Simulation summary

optPBE-vdW predicts that ZrIr₂SSe₅ (#8) (at 1.5 GPa) has a calculated bandgap energy of 0.00 eV. rev-vdW-DF2 gives MnP-type platinum monogermanide (#62) an average DOS within approximately ±0.4 eV of the Fermi level of 0.287 states/eV per atom. HSE06 predicts that Pb₃HgSTe₃ (#6) has a max. Γ phonon freq. (computed cell) of 211.2 cm-1. HSE06 predicts that Ag₃AsO₄ (silver arsenate) (#161) (constrained to the Ag₃PO₄ lattice) has a calculated minimum vertical band gap of 1.560 eV. When unstrained Ag3AsO4 (P-43n) is measured, the band gap is 1.6 eV (powder). HSE06 predicts that Mg₂PbZnSe₄ (#121) (constrained to the Mg₂HgZnSe₄ lattice) has a minimum optical phonon frequency ω_min at the Γ point (imaginary modes negative) of 30.82 cm-1. WC gives BeO (beryllium oxide) (#136) (-1% [110] uniaxial strain) a calculated bandgap energy of 7.29 eV. In the lab, unstrained BeO (P63mc) shows a band gap of 10.6 eV. rVV10 gives MnAl (manganese aluminum) (#123) (at 15 GPa) (remark: doubtful: the cells may differ in a second way, such as a distortion that only some of them made, so their differences needn't come from the stated change) an average DOS within approximately ±0.2 eV of the Fermi level of 1.053 states/eV per atom and an average v_F of 2.763 10⁵ m/s. HSEsol predicts that Sr2ZnSi (Amm2) has a calculated bandgap energy of 0.00 eV. r²SCAN predicts that Co₂AlSi (#225) ((110) biaxial strain, ε = +1.6%) has a net spin moment of 0.32 Bohr magnetons per atom. PBEsol predicts that TaPt₂Ag (#123) (constrained to the HfPt₂Ag lattice) has an average DOS within approximately ±0.2 eV of the Fermi level of 0.642 states/eV per atom, an average v_F of 4.063 10⁵ m/s, a free-carrier plasma energy averaged over all directions of 4.516 eV, a free-carrier plasma energy in the ab plane of 4.576 eV, an unscreened plasma frequency along c of 4.394 eV and an orientationally averaged ρλ figure of merit of 11.51 10⁻¹⁶ Ω m². LDA gives Li₂NaInCl₆ (#146) ((101̄0) biaxial strain, ε = -2.4%) an E_strain of 3.814 meV/atom and an average in-plane stress (σ_xx + σ_yy)/2 (tensile > 0) of -1.266 GPa. PBEsol predicts that CdB₂GeO₆ (#148) has an atomic volume of 9.7 Å3/atom.